Pb2ZrSnO6 (R3m), -2.25% uniaxial strain along [0001] by DFT (PBE) => volume 14.5 Å³/atom
PdAuSn8 (C222) by rSCAN => volume 24.7 Å³/atom
Nb4CS3 (P3m1) by PET-MAD-S 1.6 (machine-learned potential) => volume 14.8 Å³/atom
LuNbO4 (P-4m2) by PET-MAD-S 1.6 (machine-learned potential) => volume 11.0 Å³/atom
CdS (P3m1) by DFT (r2SCAN) => volume 25.5 Å³/atom [expt.: CdS (F-43m): volume = 24.81 Å³/atom (diffraction)]
HfZrTiN3 (P3m1) by DFT (PBE) => volume 11.2 Å³/atom
Ti2WMoSi4 (Pmm2) by DFT (PBEsol) => volume 14.3 Å³/atom
alpha-gallium(III) oxide (R-3c) by DFT (PBE) => volume 10.1 Å³/atom [expt.: Ga2O3 (C2/m): volume = 10.44 Å³/atom (273 K, diffraction)]
SnSi7 (Pm), +1.5% biaxial strain in the (100) plane by AM05 => volume 22.2 Å³/atom
B2 CaHg by MACE-MPA-0 (machine-learned potential) => volume 27.5 Å³/atom
AlB6N6As (Fmm2) by DFT-LDA => volume 10.4 Å³/atom
paraelectric lithium tantalate by SevenNet-0 (machine-learned potential) => volume 11.0 Å³/atom [expt.: LiTaO3 (R3c): volume = 10.57 Å³/atom (293 K, diffraction)]